DFT results

Ti2Cd in I4/mmm by PBE => atomic volume 18 Å³/atom; vs lab value: volume = 18.36 Å³/atom (diffraction)